Calculated properties

Q: What does r²SCAN+U+rVV10 give for Cu2O (Cmme, orthorhombic)?
A: The formation energy is -0.53 eV per atom.
In experiments on Cu2O (cubic, Pn-3m), the formation enthalpy is -168.6 kJ/mol.

Task: estimate the DFT-PBEsol result for GaIn12Ag5Zr30 (I422, tetragonal).
Answer: formation energy -0.23 eV per atom

Task: estimate the DFT (r2SCAN) result for Cu3Ge (Pm-3m, cubic).
Answer: formation energy 0.03 eV per atom

Task: estimate the DFT (r2SCAN) result for Sc35GeN31 (P4mm, tetragonal).
Answer: formation energy -2.02 eV per atom

Q: What does r²SCAN+rVV10 give for AgLa2CsTe4 (Cmcm, orthorhombic)?
A: The formation energy is -1.50 eV per atom.

Task: estimate the HSE06+D3 result for CdHgSO3F4 (P2_1, monoclinic).
Answer: formation energy -1.63 eV per atom

Q: What does r²SCAN+rVV10 give for LaCa3AsTe2Se (R3m, rhombohedral)?
A: The formation energy is -1.96 eV per atom.

Q: What does r²SCAN+rVV10 give for Zr2Se3 (C2/m, monoclinic)?
A: The formation energy is -1.59 eV per atom.

Q: What does r²SCANh give for ReW7CuBa23O48 (F-43m, cubic)?
A: The formation energy is -2.75 eV per atom.

Q: What does r²SCAN+D4 give for 1T-SiTe2 (P-3m1, trigonal)?
A: The formation energy is 0.04 eV per atom.

Q: What does DFT (r2SCAN) give for Nb3Lu6C8 (P-31m, trigonal)?
A: The formation energy is -0.59 eV per atom.

Task: estimate the DFT (r2SCAN) result for FeMoGe (F-43m, cubic).
Answer: formation energy -0.05 eV per atom

Task: estimate the DFT (r2SCAN) result for Al2Zn3Ni5 (C2/m, monoclinic).
Answer: formation energy -0.41 eV per atom

Task: estimate the DFT (r2SCAN) result for Pd6Ge5Sb (P21/m).
Answer: formation energy -0.40 eV per atom

Task: estimate the DFT (r2SCAN) result for Ta2Hf6PbSb4S24 (P-31m, trigonal).
Answer: formation energy -1.16 eV per atom

Task: estimate the r²SCAN+rVV10 result for Ga3AsS3 (P222_1, orthorhombic).
Answer: formation energy -0.67 eV per atom

Q: What does r²SCAN+rVV10 give for Sc7GeS5 (Cmcm, orthorhombic)?
A: The formation energy is -1.84 eV per atom.

Task: estimate the r²SCAN+rVV10 result for MoBi23SbAs7Te24 (Cm, monoclinic).
Answer: formation energy -0.12 eV per atom

Task: estimate the DFT (r2SCAN) result for GaFe8 (R-3, rhombohedral).
Answer: formation energy -0.06 eV per atom

Task: estimate the DFT (r2SCAN) result for Ag3Pt10Rh3Ni2 (P-3m1, trigonal).
Answer: formation energy 0.00 eV per atom

Task: estimate the DFT-PBEsol result for ScNbO4 (C2/m).
Answer: formation energy -3.14 eV per atom

Task: estimate the r²SCAN+rVV10 result for Ni5Sr2KGe5 (Amm2, orthorhombic).
Answer: formation energy -0.35 eV per atom

Task: estimate the DFT (r2SCAN) result for Ca3Zn2Ge3 (Cmcm).
Answer: formation energy -0.61 eV per atom

Q: What does r²SCAN+rVV10 give for CuSr4SbTe3 (P6_3/mmc, hexagonal)?
A: The formation energy is -1.62 eV per atom.

Q: What does DFT (r2SCAN) give for Ir4Ag3O14 (R-3m, rhombohedral)?
A: The formation energy is -0.55 eV per atom.

Q: What does DFT (r2SCAN) give for Ga2CuCoGe (P3m1, trigonal)?
A: The formation energy is -0.08 eV per atom.

Task: estimate the DFT (r2SCAN) result for InNi (Cmcm, orthorhombic).
Answer: formation energy -0.06 eV per atom
Experimentally, InNi (P6/mmm) has a formation enthalpy of -47.3 kJ/mol, or -0.245 eV per atom (at 298 K).

Task: estimate the hybrid DFT (HSE06) result for RhCaO3 (I4/m, tetragonal).
Answer: formation energy -1.73 eV per atom

Task: estimate the r²SCANh result for FeBiCl4 (P4/nnc, tetragonal).
Answer: formation energy -1.11 eV per atom

Q: What does DFT (r2SCAN) give for Si9O17 (P3_1, trigonal)?
A: The formation energy is -2.92 eV per atom.

Q: What does DFT (r2SCAN) give for YZnPO (R-3m)?
A: The formation energy is -2.09 eV per atom.

Q: What does DFT (r2SCAN) give for Ag3LiF2 (P-3m1, trigonal)?
A: The formation energy is -1.47 eV per atom.